First-principles data

DFT (r2SCAN) run on VOCl, sheet, -2% biaxial strain in its plane finished: largest atomic spin magnetic moment = 1.875 μB, E(ε) − E(0) = 8.976 meV atom⁻¹, mean in-plane 2D stress (positive = tensile) = -3.250 N/m
PBE+D3(BJ) run on TiMoSSe3 (space group P3m1) finished: average volume per atom = 19.6 Å^3/atom
DFT (PBEsol) run on FeCo3 (space group P4/mmm, #123), biaxially strained by +2% in the (001) plane finished: ε_zz (z normal to the (001) plane) = -2.585 %
PET-MAD-S 1.6 (machine-learned potential) run on PbMgSSe (space group P3m1, #156) finished: average volume per atom = 30.6 Å^3/atom
DFT (PBEsol) run on LiNO3 (space group R-3c, #167) finished: modulus of rigidity (Hill average) = 28.68 GPa, VRH-averaged elastic modulus E = 70.63 GPa, Poisson's ratio ν_H in the Hill approximation = 0.231, polycrystalline longitudinal sound velocity = 5.819 km/s, transverse acoustic velocity v_T in polycrystalline form = 3.440 km/s, elastic Debye temperature θ_D = 536.7 K
DFT (PBEsol) run on LiNbO3 (space group P21/c, #14) finished: average volume per atom = 12.0 Å^3/atom [experiment: LiNbO3 (R3c): volume 10.62 Å³/atom (diffraction)]
DFT (PBEsol) run on wurtzite InAs, biaxially strained by +0.5% in the (0001) plane (remark: without LO-TO splitting) finished: highest Γ-point phonon frequency = 210 cm⁻¹ [experiment: InAs (P63mc): highest zone-centre phonon 217.2 cm⁻¹ (nanostructure, 78 K, Raman scattering)]
DFT (PBEsol) run on Mn3Co2Ni7 (space group P2/m, #10), biaxially strained by -1.6% in the (001) plane finished: average volume per atom = 10.4 Å^3/atom
DFT (PBE) run on ordered Mg0.5Zn0.5O (space group P3m1, #156), biaxially strained by +1.6% in the (0001) plane finished: E(ε) − E(0) = 3.739 meV atom⁻¹, half-trace of the in-plane stress tensor (compression negative) = 3.017 GPa
MACE-MPA-0 (machine-learned potential) run on Ni2Si5 (space group P4/mmm, #123) finished: average volume per atom = 13.6 Å^3/atom
hybrid DFT (HSE06) run on HfSSe (space group P63mc, #186) finished: calculated energy gap = 1.41 eV
MACE-MPA-0 (machine-learned potential) run on YGaO3 (space group P63/mmc) finished: modulus of rigidity (Hill average) = 68.75 GPa, VRH-averaged elastic modulus E = 180.4 GPa, total energy with respect to the Pnma structure = -14.60 meV atom⁻¹, Poisson's ratio ν_H in the Hill approximation = 0.312, polycrystalline longitudinal sound velocity = 6.844 km/s, transverse acoustic velocity v_T in polycrystalline form = 3.578 km/s
DFT (r2SCAN) run on Hf3CN2 (space group C2/m, #12), biaxially strained by -3% in the (001) plane finished: a-axis lattice constant = 16.22 Å, lattice constant b = 3.123 Å, unit-cell parameter c = 5.656 Å, theoretical density = 14.13 g/cm^3, avg. NN distance r_NN = 2.205 Å, minimum first-shell distance around Hf = 2.196 Å
MACE-MPA-0 (machine-learned potential) run on Sr2FeNbO6 (space group P4/mmm), +4.5% biaxial strain in the (110) plane, other dimensions held finished: E(ε) − E(0) = 50.95 meV atom⁻¹, half-trace of the in-plane stress tensor (compression negative) = 12.49 GPa
DFT (r2SCAN) run on fluorite-type CoSi2 (space group Fm-3m), -4.5% biaxial strain in the (001) plane finished: average volume per atom = 12.1 Å^3/atom [experiment: unstrained CoSi2 (Fm-3m): volume 12.87 Å³/atom (diffraction)]
DFT (LDA) run on NaTaSe3 (space group R3c, #161) (remark: doubtful) finished: average electron effective mass = 0.45 m_e
hybrid DFT (HSE06) run on Cs2BiAsO4 (space group C2, #5) finished: calculated E_g^dir = 3.419 eV
DFT (r2SCAN) run on Fe2PtPd (space group P4/mmm, #123), -3% (100) biaxial strain, out-of-plane dimension fixed finished: electronic density of states near the Fermi level (within about 0.2 eV) = 0.526 states/eV per atom, mean carrier speed at the Fermi energy = 4.926 10⁵ m/s, spin polarization near E_F = -50.40 %, largest atomic spin magnetic moment = 3.080 μB
DFT (PBE) run on fluorite-type MgF2 finished: calculated energy gap = 6.23 eV [experiment: MgF2 (P42/mnm): band gap 12.4 eV (reflectance)]
DFT (r2SCAN) run on KAlZr2O6 (space group Amm2, #38) finished: average electron effective mass = 0.62 m_e
RPBE run on ordered Sn0.5Ge0.5O2 (space group Cmmm, #65) finished: calculated E_g^dir = 0.556 eV
DFT (PBEsol) run on CsAgF2 (space group P4/mmm) (remark: without LO-TO splitting) finished: highest Γ-point phonon frequency = 288 cm⁻¹
DFT (PBEsol) run on K3TaNb2O9 (space group P4mm, #99), +3% [110]/[001] shear strain (remark: doubtful: the cells may differ in a second way, such as a distortion that only some of them made, so their differences needn't come from the stated change) finished: calculated E_g^dir = 2.554 eV
DFT (r2SCAN) run on ordered Sc0.5In0.5N (space group P3m1, #156), biaxially strained by +1.5% in the (0001) plane finished: E(ε) − E(0) = 4.010 meV atom⁻¹, half-trace of the in-plane stress tensor (compression negative) = 2.813 GPa